DFT results

- ordered Ta$_{0.5}$Nb$_{0.5}$Te$_{4}$ (100) (P422), 19.4 Å thin film: RPBE work function 4.62 eV
- Ti-Co-Al compound TiCo$_{2}$Al (P4/mmm), (110) surface, 8.3 Å thin film: DFT-LDA work function 4.72 eV
- Ti-Ta-Ru-Co compound TiTaRuCo (P4mm), (110) surface, 6.5 Å thin film: DFT (PBE) work function 4.45 eV
- HfTiN2 (P4/mmm), (110) surface, 4.4 Å film: DFT (PBE) work function 2.64 eV
- Ba2PtAuAs2 (P-6m2), (11-20) surface, 6.7 Å film: DFT (PBE) work function 3.37 eV
- orthorhombic W$_{2}$C (001), 10.4 Å thin film: DFT (PBEsol) work function 4.03 eV; vs experiment: W2C (phase not stated): work function 3.8 eV
- Ti$_{4}$S$_{4}$TeSe$_{3}$, substitutional Cl impurity at the Se site (Cl$_{Se}$) in a sheet, 1 in every 9 substituted: DFT-LDA (remark: doubtful) work function 5.52 eV
- gallium selenide (GaSe) (P6$_{3}$/mmc), (11-20) surface, 5.8 Å thin film: DFT (PBE) work function 5.04 eV; vs experiment: GaSe (P-6m2): work function 5.2 eV (ultraviolet photoemission in ultrahigh vacuum)
- Ti2Zn, (001) film, about 11 Å thick: r2SCAN meta-GGA work function 3.95 eV
- Ti$_{4}$Al$_{2}$CN (10-10) (P-3m1), 7.8 Å thin film: DFT (PBEsol) work function 3.94 eV
- copper oxide (CuO) (P4$_{2}$/mmc), (101) surface, 10.1 Å thin film: BLYP work function 5.24 eV; vs experiment: CuO (C2/c): work function 5.34 eV (photoemission)
- γ-MoC (11-20), 5.8 Å thin film: DFT-LDA work function 4.57 eV; vs experiment: MoC (phase not stated): work function 3.8 eV
- InPN$_{2}$ (P3m1), 2D sheet, thickness of 3 layers: PBE+D3(BJ) (remark: doubtful) work function 4.81 eV
- cobalt nickel silicide (Co$_{2}$NiSi$_{6}$) (I4/mmm), (100) surface, 5.7 Å thin film: r2SCAN meta-GGA work function 4.97 eV
- ordered Hf$_{0.5}$Zr$_{0.5}$C (110) (P4/mmm), 9.3 Å thin film: DFT (PBEsol) work function 4.08 eV
- MnP-type PdSi (Pnma), (100) surface, 11.1 Å film: DFT (PBE) work function 4.84 eV